Calculated properties

Crystal & Space group & System & Functional & E_f [eV/atom] & experiment \\
\hline
Y4AlSe3 & I4/mmm & - & r²SCAN & -1.7 & - \\
YAg16Ga7B8S32 & I-4, #82 & - & r2SCANh & -0.6 & - \\
Ca15Bi32GeO64 & C2/m, #12 & - & r2SCAN+rVV10 & -1.8 & - \\
Ni7CoTa16O48 & C2/m & - & r2SCAN+U & -2.8 & - \\
Mg8CrPd40Sb7 & I4/mmm, #139 & spin-paired calculation & r²SCAN & -0.4 & - \\
β-Li2SnO3 & - & - & HSE06 & -1.9 & - \\
LaPd2Pt3 & P6/mmm, #191 & - & r²SCAN & -0.8 & - \\
AgHg2AlSe4 & I-42m & - & HSE06+D3 & -0.5 & - \\
AcCdIn2 & Pnma, #62 & - & r²SCAN & -0.5 & - \\
Cu3Au4 & I4/mmm, #139 & - & r²SCAN & 0.0 & - \\
PuAl4 & Imma, #74 & - & r²SCAN & -0.3 & formation enthalpy = -34.4 kcal/mol (298 K) \\
Li2CuO2 & Immm, #71 & - & r2SCAN+U & -1.6 & formation enthalpy = -1.618 eV/atom (powder, 298 K, HCl solution calorimetry at room temperature) \\